First-principles data

PbSnAsBi in R3m by revPBE => mean atomic volume 37.7 Å^3/atom
SrPbTi2O6 in I-42m by DFT-PBE => a 5.579 Å, lattice parameter c 7.914 Å, calculated density 6.561 g/cm³, mean nearest-neighbor separation 2.122 Å
aluminium tantalate in Pbcn, -1% axial strain in the [010] direction by PET-OMat-S (machine-learned potential) => energy relative to the unstrained structure 1.013 meV per atom, uniaxial stress σ (positive in tension) -3.167 GPa
PbCdSSe in R3m by PET-OMAD-S (machine-learned potential) => minimum optical phonon frequency ω_min at the Γ point (imaginary modes negative) 64.89 cm-1
Hf2ZrVO8 in Cmmm by DFT-r2SCAN => largest on-site spin moment 0.995 μB
NbCoCu in Imma, -1.2% axial strain in the [001] direction by SevenNet-0 (machine-learned potential) => energy relative to the unstrained structure 0.776 meV per atom, uniaxial stress σ (positive in tension) -1.558 GPa
V2CO in R-3m, at 6 GPa by DFT-PBEsol => density of states at the Fermi energy 0.500 states/eV per atom, average v_F 4.386 10⁵ m/s
CsKGe2Br6 in Pm, -2% uniaxial strain along [100] by DFT-r2SCAN => energy relative to the unstrained structure 0.838 meV per atom, uniaxial stress σ (positive in tension) -0.352 GPa
GaAlP2 in P3m1, ordered P3m1 structure with 12% unlike-atom pairs by DFT-PBE => ΔE relative to the P3m1 ordered structure (38% unlike pairs) -1.062 meV per atom
Zn2SSe in P3m1 by DFT-PBEsol => static ε_r 9.5
Ni3CuAl4 in P4/mmm, +3% axial strain along [001] at fixed cross-section by EAM (force field) => energy relative to the unstrained structure 0.977 meV per atom, uniaxial stress σ (positive in tension) 0.656 GPa
Br2Cl3F3 in Cm, -3.6% axial strain in the [010] direction by PBE+D3(BJ) (remark: doubtful) => harmonic mean of the directional hole effective masses 3.181 mₑ
TiPtGe in F-43m, in the HfPtGe lattice by HSEsol => calculated lowest direct band-gap energy E_dir 2.323 eV
Sn4SiGeN8 in Pm by DFT-r2SCAN => mean atomic volume 14.8 Å^3/atom
Ba3HfPb2O9 in P4/mmm by DFT-PBE (remark: doubtful) => N(E) within ~0.4 eV of E_F 0.042 states/eV per atom
wurtzite cuprous chloride in P63mc, -2% axial strain in the [1-100] direction by PBE+D3(BJ) => mean atomic volume 19.4 Å^3/atom; vs measured: unstrained CuCl (P63mc): volume 21.25 Å³/atom (diffraction)